Computed values

crystal & space group & method & formation energy [eV/atom] & experimental value \\
\hline
wurtsalt ZrZnN2 & - & SCAN & -1.1 & - \\
La5SbTe4 & I4/mmm, #139 & r2SCAN+rVV10 & -1.8 & - \\
IrNi2 & Cmcm, #63 & DFT (r2SCAN) & 0.0 & - \\
rhombohedral holmium oxyfluoride & - & optB86b-vdW & -4.1 & formation enthalpy = -1220 kJ/mol, or -4.21 eV/atom (powder, 298 K, oxide melt drop solution calorimetry) \\
BaMnF4 & Cmc21 & r2SCAN+U & -3.6 & - \\
PbZrO4 & P2/c & r2SCAN+rVV10 & -2.4 & - \\
copper selenophosphate & Pmn2_1, #31 & r2SCAN+rVV10 & -0.2 & - \\
tetragonal YC2 & I4/mmm & DFT (PBEsol) & -0.2 & formation enthalpy = -90.9 kJ/mol (give or take 0.059, at 298 K, by Knudsen effusion mass spectrometry) \\
Sn2Bi2Te5 & P-3m1, #164 & HSE06+D3 & -0.3 & - \\
In2AlAs3 & I-4m2 & r2SCAN+rVV10 & -0.4 & - \\
Sn2Zn2As3N & C2, #5 & DFT (r2SCAN) & -0.1 & - \\
potassium triniobate & Cmcm, #63 & hybrid DFT (HSE06) & -2.7 & - \\
Sr5Ni2Bi & I4/mcm & DFT (r2SCAN) & -0.3 & - \\
Ba15PbHf4Ti12O48 & Cm & hybrid DFT (HSE06) & -3.2 & - \\
WThSi2 & Pnma, #62 & r2SCAN+rVV10 & -0.5 & - \\
InLa2Sb & Cmcm, #63 & DFT (r2SCAN) & -1.1 & - \\
ThNBr & P4/nmm & r2SCAN+rVV10 & -2.3 & - \\
ZnCsBr3 & C2/c, #15 & r2SCAN+rVV10 & -1.4 & - \\
Cd8Al8Sb7AsTe8 & P1 & HSEsol & -0.4 & - \\
SnCdCu2Te3Se & Cm, #8 & DFT (r2SCAN) & -0.3 & - \\
Pd13Ge2 & P-1, #2 & DFT (r2SCAN) & -0.2 & - \\
ferberite (FeWO4) & P2/c & r2SCAN+rVV10 & -2.1 & formation enthalpy = -1155 kJ/mol (298 K) \\
CsCl-type PdZr & - & DFT (LDA) & -0.6 & PdZr (Cm): formation enthalpy = -0.6353 eV/atom (high-temperature mixing calorimetry at 1400 K) \\
CuIr & P4/nmm, #129 & DFT (r2SCAN) & 0.1 & - \\